Computed values

crystal & space group & case & functional & remark & result & experimental value \\
\hline
WMo$_{2}$ (001) & I4/mmm, tetragonal & slab thickness = 4.7 Å & LDA & - & E$_{vac}$ − E$_{F}$ 4.4 eV & - \\
RbAlO$_{2}$ (rubidium aluminate) & Pna2$_{1}$, orthorhombic & - & HSE06@PBE & - & calculated band gap 5.4 eV & - \\
La$_{4}$Y$_{2}$O$_{9}$ & P$\bar{1}$, triclinic & point defect V$_{\mathrm{Y}}^{0}$, simulation box of 30 atoms & SCAN & - & net μ$_{spin}$ per cell 3 μB; maximum site-projected spin moment 0.538 μB & - \\
NiAs-type chromium monoantimonide (11$\bar{2}$0) & - & slab thickness = 8.0 Å & PET-OMat-S (machine-learned potential) & - & surface energy per unit area 1.0 J/m2 & - \\
Al$_{5}$InGa$_{2}$P$_{6}$As$_{2}$ & P1, triclinic & - & PET-OMat-S (machine-learned potential) & - & heat of formation -0.5 eV atom⁻¹ & - \\
ReMoWO$_{9}$ & P3m1, trigonal & - & PBEsol & - & density of states N(E) averaged over approximately E$_{F}$ ± 0.4 eV 0.139 states/eV per atom & - \\
Fe2SSe & P4mm & - & rSCAN & - & density of states N(E) averaged over approximately E$_{F}$ ± 0.2 eV 0.578 states/eV per atom; Fermi velocity averaged over the Fermi surface 2.884 10⁵ m/s & - \\
CdCuAl4O8 & F-43m & - & PBEsol & - & mass density 4.843 g/cm³; average nearest-neighbor distance ⟨d$_{NN}$⟩ 1.943 Å; cell parameter a 8.266 Å; average distance between Cu and its 4 nearest neighbours 2.002 Å; average distance between Cd and its 4 nearest neighbours 2.069 Å & - \\
NaHg & Cmcm & (001) surface, 10.7 Å film & LDA & - & density of states N(E) averaged over approximately E$_{F}$ ± 0.2 eV 0.382 states/eV per atom & - \\
ordered In$_{1.5}$Ga$_{0.5}$O$_{3}$ & R3, rhombohedral & point defect W$_{\mathrm{In}}$ (site 3 of 3), sublattice concentration 1/12 & PBEsol & doubtful & mean dopant-site bond length (CN = 6) 2.045 Å & - \\
Zr$_{3}$C$_{2}$N & Immm, orthorhombic & - & rev-vdW-DF2 & doubtful: it includes the strain energy of another functional's geometry & heat of formation -1.4 eV atom⁻¹ & - \\
zinc-blende InAs & F-43m & neutral As vacancy, 32-atom cell & HSE06 & - & calculated largest energy gap near the Fermi level 0.825 eV; calculated highest occupied to lowest unoccupied eigenvalue gap 0.000 eV; net μ$_{spin}$ per cell 1 μB; maximum site-projected spin moment 0.024 μB & undoped InAs (F-43m): band gap = 0.36 eV \\
Hf3ZrW2N6 & R3 & - & LDA & - & density of states N(E) averaged over approximately E$_{F}$ ± 0.4 eV 0.394 states/eV per atom & - \\
Ga$_{13}$Ge$_{2}$ & R$\bar{3}$m, rhombohedral & point defect N$_{\mathrm{Ga}}$ (next to 2 Ge), sublattice concentration 1/26 & r2SCAN & - & density of states N(E) averaged over approximately E$_{F}$ ± 0.4 eV 0.336 states/eV per atom & - \\
orthorhombic arsenic & - & ultrathin sheet, 2 ML & r2SCAN & - & calculated band gap 0.2 eV & bulk As (orthorhombic, Cmce): band gap = 0.3 eV (approximate, electrical gap, conductivity vs temperature) \\
TaNbCN & P3m1, trigonal & ε$_{biaxial}$ = -0.5%, strain plane (0001) & PBE & - & density of states N(E) averaged over approximately E$_{F}$ ± 0.4 eV 0.386 states/eV per atom & - \\